First-principles data

Q: What does SevenNet-0 (machine-learned potential) give for Ba2Sr3Pd (space group Immm, #71)?
A: The volume is 51.4 Å³/atom.

Task: estimate the DFT (r2SCAN) result for B19 WIr.
Answer: volume 15.0 Å³/atom
When it is measured, the volume is 14.78 Å³/atom (diffraction).

Q: What does r2SCAN+D3(BJ) give for Nb5IrRh4 (space group P4/mmm, #123)?
A: The volume is 15.5 Å³/atom.

Task: estimate the DFT (PBEsol) result for InSn3Bi (space group P21/m, #11).
Answer: volume 27.2 Å³/atom

Q: What does r2SCAN+D3(BJ)-ATM give for Sr3Al2SnGe (space group Imm2, #44)?
A: The volume is 29.7 Å³/atom.

Task: estimate the rev-vdW-DF2 result for ZrSn3Se6Te2 (space group P1, #1) (remark: doubtful: the cells may differ in a second way, such as a distortion that only some of them made, so their differences needn't come from the stated change).
Answer: volume 27.1 Å³/atom

Task: estimate the DFT (r2SCAN) result for Hf2NiSi3 (space group Fmmm).
Answer: volume 15.3 Å³/atom

Task: estimate the DFT (r2SCAN) result for Ir2CuAl4 (space group R-3m, #166).
Answer: volume 14.6 Å³/atom

Q: What does DFT (r2SCAN) give for SrCaLaFe3O9 (space group P3m1, #156)?
A: The volume is 11.2 Å³/atom.

Q: What does PET-OMat-S (machine-learned potential) give for BaMg2FeH8 (space group P-3m1, #164)?
A: The volume is 10.5 Å³/atom.

Q: What does DFT (PBEsol) give for Fr2Se (space group Fm-3m, #225)?
A: The volume is 49.9 Å³/atom.

Q: What does PET-OMat-S (machine-learned potential) give for Ag2CdHg3Al2S8 (space group C2, #5)?
A: The volume is 24.4 Å³/atom.

Task: estimate the DFT (PBEsol) result for CaHOF (space group Pmn21, #31).
Answer: volume 11.9 Å³/atom

Q: What does MACE-MPA-0 (machine-learned potential) give for CrRh2 (space group P63/mmc, #194)?
A: The volume is 13.6 Å³/atom.

Task: estimate the DFT (PBEsol) result for Mg2CdZnSe4 (space group I-42m, #121).
Answer: volume 25.6 Å³/atom

Task: estimate the DFT (PBEsol) result for Cu4ZnCdAl2Te8 (space group Amm2).
Answer: volume 27.2 Å³/atom

Task: estimate the DFT (r2SCAN) result for LaTiIr2Ga (space group I-4m2, #119).
Answer: volume 19.3 Å³/atom

Q: What does rVV10 give for BiInSb2Se6 (space group Cm, #8)?
A: The volume is 28.3 Å³/atom.

Task: estimate the r2SCAN+D3(BJ)-ATM+SOC result for LaPdCd (space group P-62m, #189).
Answer: volume 23.6 Å³/atom

Task: estimate the DFT (r2SCAN) result for Ir3B2 (space group Fdd2, #43).
Answer: volume 11.9 Å³/atom

Q: What does r2SCAN+D4 give for Hg3S2Se (space group Cmc21, #36)?
A: The volume is 26.9 Å³/atom.

Task: estimate the DFT (r2SCAN) result for Ca2SnSe4 (space group Pbam, #55).
Answer: volume 26.3 Å³/atom

Q: What does DFT (PBEsol) give for Au2Ag8In (space group C2/m)?
A: The volume is 17.1 Å³/atom.

Task: estimate the DFT (r2SCAN) result for RbKPt2O4 (space group Amm2).
Answer: volume 20.8 Å³/atom

Q: What does r2SCAN+SOC give for Fe2P-type Pt2Ge (space group P-62m)?
A: The volume is 15.5 Å³/atom.

Task: estimate the DFT (PBEsol) result for CaTaNO2 (space group I4/mcm).
Answer: volume 12.1 Å³/atom

Q: What does hybrid DFT (HSE06) give for LaRuGe (space group P4/nmm, #129)?
A: The volume is 22.1 Å³/atom.

Q: What does DFT (r2SCAN) give for Hf4MoPd3 (space group P4/mmm, #123)?
A: The volume is 18.1 Å³/atom.

Q: What does rVV10 give for Al4SeS5 (space group Cm)?
A: The volume is 20.7 Å³/atom.

Task: estimate the DFT (PBEsol) result for inverse perovskite Sr3GeO (space group Pnma, #62).
Answer: volume 25.2 Å³/atom
When Sr3GeO (Pnma) is measured, the volume is 25.73 Å³/atom (diffraction).

Task: estimate the SevenNet-0 (machine-learned potential) result for BaGa (space group I4/mmm, #139).
Answer: volume 33.0 Å³/atom

Q: What does PET-MAD-S 1.6 (machine-learned potential) give for Ca4Mg6ZnIn3 (space group P1)?
A: The volume is 26.4 Å³/atom.